compound; symmetry; case; functional; remark; result; measured
rhombohedral AsIn4NP2; R3m; at 6 GPa; CHGNet 0.3.0 (machine-learned potential); "doubtful: it relaxed to a cell whose proportions differ from the given one's by over 8%; without LO-TO splitting"; highest Γ-point phonon frequency 359 cm^-1; -
triclinic Cl2I2PbSr; P-1; -; DFT-HSE06; -; calculated minimum direct band gap 3.946 eV; -
tetragonal ordered Mg0.2Cd0.8O; I4/m; -1% biaxial strain in the (100) plane; DFT-PBEsol; -; atomic volume 12.2 Å3/atom; -
K2PtSeS; C2/c; -; r²SCAN+SOC; -; ΔH_mix relative to K2PtSe2 (Immm) and K2PtS2 (Immm) 7.676 meV/atom; -
trigonal Ge2PbSnTe6; P312; +1% biaxial strain in the (0001) plane; rVV10; -; "density of states within about 0.2 eV of the Fermi energy 0.494 states/eV per atom; energy relative to the unstrained structure 1.310 meV/atom; mean in-plane normal stress in the tension-positive convention 0.569 GPa"; -
α-quartz germanium dioxide; -; -; DFT-PBEsol; -; "lowest zone-center optical phonon frequency (negative if imaginary) 114.3 cm^-1; orientationally averaged electronic relative permittivity ε_r,∞ 3.207; n_avg (long-wavelength limit, mean over directions) 1.791; birefringence n_∥ − n_⊥ relative to the optic axis 0.034"; "refractive index = 1.735 (quartz), size of the birefringence = 0.04 (hexagonal); GeO2 (P42/mnm): electronic permittivity = 4.4 (along c)"
monoclinic Ba3O2Se4Sr3; C2; -; DFT-r2SCAN; -; reciprocal of the direction-averaged inverse hole effective mass 0.545 m0; -
trigonal tellurium; P3_121; +3% shear strain between [0001] and [1-100]; vdW-DF3-opt1; "doubtful: it relaxed to a cell whose proportions differ from the given one's by over 8%; without LO-TO splitting"; highest Γ-point phonon frequency 127 cm^-1; unstrained Te (trigonal, P3121): highest zone-centre phonon = 140 cm⁻¹ (300 K, Raman scattering)